crystal & symmetry & system & functional & result & experimental value \\
\hline
Ta2WMoSe8 & P3m1 & +3% biaxial strain in the (0001) plane & DFT (LDA) & calculated band gap 0.00 eV & - \\
ferroelectric LiNbO3 & R3c & - & BLYP & volume 11.3 Å³ per atom & volume = 10.62 Å³/atom (293 K, diffraction) \\